Calculated properties

Zn<sub>2</sub>MgO<sub>3</sub> (space group No. 139), -1.6% (001) biaxial strain / PET-MAD-S 1.6 (machine-learned potential) / average volume per atom 9 A^3/atom
PbGa<sub>2</sub>ZnN<sub>4</sub> (space group No. 25) / PBEsol / average volume per atom 13 A^3/atom
MoW<sub>3</sub>O<sub>8</sub> (space group No. 25) / rVV10 / average volume per atom 12 A^3/atom
MoN (space group No. 160) / optB88-vdW / average volume per atom 10 A^3/atom [experiment: MoN (P63mc): volume 10.01 Å³/atom (diffraction)]
PtHf<sub>3</sub>Se<sub>8</sub> (space group No. 164) / rVV10 / average volume per atom 25 A^3/atom
CuScCl4 (space group I-4) / LDA / average volume per atom 23 A^3/atom
Al<sub>5</sub>GaN<sub>6</sub> (space group No. 156) / PBEsol / average volume per atom 11 A^3/atom
AuRb<sub>3</sub>Br<sub>2</sub> (space group No. 139) / HSE06 / average volume per atom 43 A^3/atom
InAsS (space group No. 11) / PBEsol / average volume per atom 21 A^3/atom
MoCu2 (space group C2/c) / EAM (force field) / average volume per atom 14 A^3/atom
Ti2Ni2InBi (space group I-42d) / PBEsol+U / average volume per atom 17 A^3/atom
SrMgAgSn2 (space group I-4m2), -3% uniaxial strain along [001] / SevenNet-l3i5 (machine-learned potential) / average volume per atom 27 A^3/atom
Zn<sub>3</sub>HgS<sub>3</sub>Te (space group No. 160), under uniaxial strain of +1.6% in the [1-100] direction / r2SCAN / average volume per atom 23 A^3/atom
B1 CdO, +1.2% (001) biaxial strain / r2SCAN / average volume per atom 13 A^3/atom [experiment: unstrained CdO (Fm-3m): volume 12.94 Å³/atom (diffraction)]
Nb3Al3Si2C4 (space group P-3m1) / PET-OMat-S (machine-learned potential) / average volume per atom 13 A^3/atom
alpha-GeTe (space group R3m) / PBEsol / average volume per atom 26 A^3/atom [experiment: GeTe (Fm-3m): volume 27.27 Å³/atom (diffraction)]
SnPb6Si (space group P3m1) / PBEsol / average volume per atom 37 A^3/atom
Al<sub>2</sub>GaP<sub>3</sub> (space group No. 44) / LDA / average volume per atom 20 A^3/atom
Zn<sub>4</sub>Cu<sub>2</sub>Au<sub>4</sub>ZrHf (space group No. 12) / AM05 / average volume per atom 16 A^3/atom
zincblende MgTe, +0.8% (001) biaxial strain / r2SCAN / average volume per atom 34 A^3/atom [experiment: unstrained MgTe (P63mc): volume 33.00 Å³/atom (diffraction)]
BiSe<sub>2</sub> (space group No. 2) / SCAN+rVV10 / average volume per atom 30 A^3/atom
BiSnHgP (space group No. 24) / HSE06 / average volume per atom 31 A^3/atom
Al<sub>2</sub>B<sub>3</sub>N<sub>5</sub> (space group No. 119) / PET-OMat-S (machine-learned potential) / average volume per atom 8 A^3/atom
SnAl<sub>7</sub>Ba<sub>2</sub> (space group No. 115) / r2SCAN / average volume per atom 25 A^3/atom